Computed values

## Ca6N2Te3 (space group #167)
HSEsol results
volume per atom: 24 Å3/atom

## Be2Si2As3P (space group #5)
r2SCAN+rVV10 results
volume per atom: 18 Å3/atom

## Ca7SnNb8F48 (space group #8)
DFT-r2SCAN results
volume per atom: 19 Å3/atom

## GeS2 (space group #217)
r2SCAN+rVV10 results
volume per atom: 29 Å3/atom
measured: GeS2 (I-42d): volume 22.88 Å³/atom (diffraction)